{"formula": "CrGeS₃", "sg": "No. 11", "xc": "r2SCAN+rVV10", "remark": "without LO-TO splitting", "highest zone-center phonon frequency [cm-1]": 351}
{"formula": "HoWO4Cl", "sg": "C2/m", "xc": "r2SCAN meta-GGA", "remark": "without LO-TO splitting", "highest zone-center phonon frequency [cm-1]": 1004}
{"formula": "BaCd2P2", "sg": "P-3m1", "xc": "r2SCAN+rVV10", "remark": "without LO-TO splitting", "highest zone-center phonon frequency [cm-1]": 263, "measured": "highest zone-centre phonon 262 cm⁻¹ (powder, Raman)"}
{"formula": "PbTm₃C", "sg": "No. 221", "xc": "r2SCAN meta-GGA", "remark": "without LO-TO splitting", "highest zone-center phonon frequency [cm-1]": 425}
{"formula": "Y₃Lu₅O₁₂", "sg": "No. 24", "xc": "r2SCAN meta-GGA", "remark": "without LO-TO splitting", "highest zone-center phonon frequency [cm-1]": 605}
{"formula": "CsFeHPO₄F₂", "sg": "No. 20", "xc": "r2SCAN+U", "remark": "without LO-TO splitting", "highest zone-center phonon frequency [cm-1]": 3087}
{"formula": "InSbS₃", "sg": "No. 12", "xc": "r2SCAN+rVV10", "remark": "has imaginary modes; without LO-TO splitting", "highest zone-center phonon frequency [cm-1]": 320}
{"formula": "ScBiS₂", "sg": "No. 1", "xc": "r2SCAN+rVV10", "remark": "without LO-TO splitting", "highest zone-center phonon frequency [cm-1]": 338}
{"formula": "NiBF₅", "sg": "No. 15", "xc": "r2SCAN+U", "remark": "without LO-TO splitting", "highest zone-center phonon frequency [cm-1]": 1091}
{"formula": "C12H16Br2N2Na2O7S2", "sg": "C2", "xc": "r2SCAN+rVV10", "remark": "without LO-TO splitting", "highest zone-center phonon frequency [cm-1]": 3715}
{"formula": "CoSr₂O₂Cl₂", "sg": "No. 139", "xc": "r2SCAN+U", "remark": "without LO-TO splitting", "highest zone-center phonon frequency [cm-1]": 515}
{"formula": "SrCa2MoO6", "sg": "P21/c", "xc": "r2SCAN meta-GGA", "remark": "has imaginary modes; without LO-TO splitting", "highest zone-center phonon frequency [cm-1]": 772}
{"formula": "Ca3Sc2Ge3O12", "sg": "Ia-3d", "xc": "r2SCAN meta-GGA", "remark": "without LO-TO splitting", "highest zone-center phonon frequency [cm-1]": 826}
{"formula": "ordered AgI₀.₂₅Br₀.₅Cl₀.₂₅", "sg": "No. 121", "xc": "r2SCAN+rVV10", "remark": "has imaginary modes; without LO-TO splitting", "highest zone-center phonon frequency [cm-1]": 194}
{"formula": "TlH5P2O8", "sg": "C2/c", "xc": "r2SCAN meta-GGA", "remark": "has imaginary modes; without LO-TO splitting", "highest zone-center phonon frequency [cm-1]": 3092}
{"formula": "Ba₅Si₈O₂₁", "sg": "No. 15", "xc": "r2SCAN meta-GGA", "remark": "has imaginary modes; without LO-TO splitting", "highest zone-center phonon frequency [cm-1]": 1188}